DFT results

formula & symmetry & case & functional & remark & result & measured \\
\hline
Pb2Ti2P3Cl3 & P-6m2 & - & MACE-MPA-0 (machine-learned potential) & - & lowest zone-center optical phonon frequency (negative if imaginary) -97.31 cm^-1 & - \\
AgCu$_{2}$Sn & Amm2 & -1% biaxial strain in the (100) plane & PBEsol & - & cell parameter a 4.422 angstrom; b lattice parameter 5.607 angstrom; length of lattice vector c 9.859 angstrom; theoretical density 9.611 g/cm3; average nearest-neighbor distance ⟨d$_{NN}$⟩ 2.687 angstrom; shortest center-to-vertex distance in the Ag coordination polyhedron 2.694 angstrom & - \\
ordered Hf$_{0.5}$Zr$_{0.5}$S$_{2}$ & C2/m & -0.5% biaxial strain in the (100) plane & PBE+D3(BJ) & - & orientationally averaged effective hole mass (harmonic average) 0.630 m_e; ΔE vs. the undeformed cell 0.629 meV per atom; mean in-plane normal stress in the tension-positive convention -0.844 GPa & - \\
ordered Hg$_{0.5}$Zn$_{0.5}$F$_{2}$ & Cmmm & - & SevenNet-0 (machine-learned potential) & - & atomic volume 15 Å3/atom & - \\
ordered Co$_{2}$Ge$_{0.5}$Si$_{0.5}$ & P$\bar{6}$m2 & - & optB86b-vdW & - & DOS within ~0.2 eV of E$_{F}$ 1.018 states/eV per atom & - \\
MnZnO3 & R32 & -3% biaxial strain in the (0001) plane & r²SCAN & - & magnetic moment 0.0 μB/atom & - \\
ordered Sn$_{0.25}$Si$_{0.75}$O$_{2}$ & Immm & -1.5% biaxial strain in the (010) plane & PBEsol & - & atomic volume 9 Å3/atom & - \\
1T-PtS2 & P-3m1 & on the lattice of PtSe2 & HSEsol & - & computed smallest valence-to-conduction band gap at the same k-point 1.079 eV & - \\
ordered Ga$_{0.5}$Al$_{0.5}$As & P3m1 & on the lattice of GaAlP2 & GLLB-SC & - & computed band gap E$_{g}$ 1.9 eV & - \\
zirconium tetrabromide & P2/c & - & r2SCAN+D3(BJ) & doubtful & average electron effective mass 3.16 m_e & - \\
Ba$_{3}$SrNb$_{2}$O$_{9}$ & P6$_{3}$/mmc & -2.25% biaxial strain in the (0001) plane, other dimensions held & r²SCAN & - & ΔE vs. the undeformed cell 13.62 meV per atom; mean in-plane normal stress in the tension-positive convention -5.702 GPa & - \\
Mo$_{3}$SiC$_{4}$ & P$\bar{4}$3m & - & optB86b-vdW & - & formation enthalpy 0.4 eV/atom & - \\
GeHfO$_{4}$ & Cmmm & - & PBEsol & - & computed smallest valence-to-conduction band gap at the same k-point 1.584 eV & - \\
titania & Fd$\bar{3}$m & +1.2% biaxial strain in the (001) plane & PBE & - & average electron effective mass 0.94 m_e & unstrained TiO2 (anatase, I41/amd): electron mass = 1 m_e (single crystal) \\
hexagonal Ag2O & P-3m1 & +2% uniaxial strain along [11-20] & PBEsol & - & atomic volume 14 Å3/atom & unstrained Ag2O (Pn-3m): volume = 17.50 Å³/atom (diffraction) \\
CdMgZn$_{2}$Se$_{4}$ & P$\bar{4}$2m & +2.4% biaxial strain in the (110) plane & PBE & - & average electron effective mass 0.10 m_e & - \\
InGaPSb & R3m & at 3 GPa & MACE-MPA-0 (machine-learned potential) & - & atomic volume 27 Å3/atom & - \\
CdAu$_{2}$Sn & F$\bar{4}$3m & on the lattice of CdZn2Sn & PBEsol & doubtful & DOS within ~0.2 eV of E$_{F}$ 0.363 states/eV per atom & - \\
ScNiBi & F-43m & on the lattice of ScNiSb & HSE06 & - & computed band gap E$_{g}$ 0.3 eV & - \\
ZrTi$_{3}$Si$_{3}$Ge & Pm & - & PW91 & - & DOS within ~0.2 eV of E$_{F}$ 0.300 states/eV per atom & - \\
Mg$_{2}$Hg$_{4}$S$_{3}$Se$_{3}$ & P3m1 & - & r²SCAN & - & theoretical density 6.130 g/cm3; average nearest-neighbor distance ⟨d$_{NN}$⟩ 2.558 angstrom; cell parameter a 4.231 angstrom; length of lattice vector c 20.69 angstrom; Hg-site bond length averaged over the 4 nearest neighbours 2.605 angstrom & - \\
LiAg3Cl2Br2 & P4mm & +2% uniaxial strain along [100] & PW91 & - & computed smallest valence-to-conduction band gap at the same k-point 2.366 eV & - \\
TaTiCN & P3m1 & - & PBE & - & density of states at the Fermi energy 0.431 states/eV per atom & - \\
ordered chalcopyrite zinc tin phosphide & - & - & PBEsol & - & atomic volume 22 Å3/atom & - \\